* Al3In3PSb5 (P3m1, #156), neutral phosphorus-on-antimony antisite defect (P_Sb) (site 2 of 5), supercell of 36 atoms: HSE06 calculated max. energy gap near E_F 0.242 eV, calculated HOMO-LUMO energy gap ΔE_HL 0.242 eV
* CrWO4 (Cmmm, #65): r2SCAN+rVV10 (remark: not the ground state) density of electronic states g(E) within roughly 0.4 eV on either side of the Fermi level 0.198 states/eV per atom, spin polarisation in the vicinity of the Fermi level 20.01 %, highest spin moment of any atom 2.560 μ_B
* TiSi7C8 (Cm, #8), neutral titanium self-interstitial (Ti_i), 64-atom supercell, elemental reference states: r2SCAN+D3(BJ)-ATM (remark: doubtful: the cell isn't fully relaxed) energy of formation 4.69 eV
* Al (Fm-3m, #225): PET-OMAD-S (machine-learned potential) mean atomic volume 16.2 Å³/atom; vs experimental value: volume = 16.41 Å³/atom (diffraction)
* Mo2SeTe3 (P2/m, #10), 2D sheet, 1L: HSE06 (remark: doubtful) ionization potential (IP) 5.14 eV
* GaIn4Te5 (Immm, #71), (100) face, 8.6 Å thick film: HISS vacuum work function 4.61 eV
* WNbTa2S8 (Pmm2, #25), neutral tungsten-on-tantalum antisite defect (W_Ta) (site 1 of 2), supercell of 24 atoms: r2SCAN+D3(BJ) density of electronic states g(E) within roughly 0.4 eV on either side of the Fermi level 0.474 states/eV per atom
* PtCaSiGe2 (I4mm, #107), scandium incorporated on the calcium sublattice (Sc_Ca), on 1 of 5 sublattice sites: r2SCAN+SOC density of electronic states g(E) within roughly 0.4 eV on either side of the Fermi level 0.287 states/eV per atom
* MoO3 (P4/nmm, #129): PBEsol bulk elastic modulus 121 GPa
* ZrHfO4 (I41/amd, #141), (110) face, 5.3 Å thick film: PBEsol ionization potential (IP) 4.23 eV
* Ga3InAl4N8 (Cm, #8): PBEsol (remark: doubtful: it relaxed to a cell whose proportions differ from the given one's by over 8%) mean atomic volume 11.4 Å³/atom
* Sn3S4Se2, 2D sheet: optB86b-vdW (remark: doubtful) CBM depth below vacuum 5.23 eV
* AlPd5Hf (P4/mmm, #123), neutral aluminum-on-palladium antisite defect (Al_Pd) (11-fold site), 56-atom supercell, elemental reference states: r2SCAN energy of formation 0.33 eV
* LaZrCu (Cmcm), (001) surface, 12.3 Å film: PBEsol γ_surf 1.29 J m⁻²
* In6P2As3Sb (P2/m), (110) surface, 6.9 Å film: rMS-RPBEl (remark: doubtful: it includes the strain energy of another functional's geometry) γ_surf 0.28 J m⁻²
* Mg2Rh6C (Fm-3m), Ge substituting for C, 1 in 4: r2SCAN lattice constant a 7.976 Å, ⟨d⟩ from the doped site to its 6 NNs 2.290 Å, change in cell volume per atom 4.451 %